{"compound": "GdAg₁₆In₁₅Se₁₆S₁₆", "space_group": "No. 3", "method": "HSE06 hybrid DFT", "theoretical energy gap [eV]": 1.4}
{"compound": "HfIrGe", "space_group": "No. 62", "method": "r2SCAN meta-GGA", "theoretical energy gap [eV]": 0.0, "lab value": "band gap = 0 eV (a metal, no gap)"}
{"compound": "tetragonal perovskite BaTiO₃", "method": "HSE06 hybrid DFT", "theoretical energy gap [eV]": 3.3, "lab value": "band gap = 3.05 eV (ceramic, 298 K)"}
{"compound": "SiO2", "space_group": "I4/m", "method": "HSE06 hybrid DFT", "theoretical energy gap [eV]": 7.3, "lab value": "SiO2 (amorphous, fused silica): band gap = 8.9 eV"}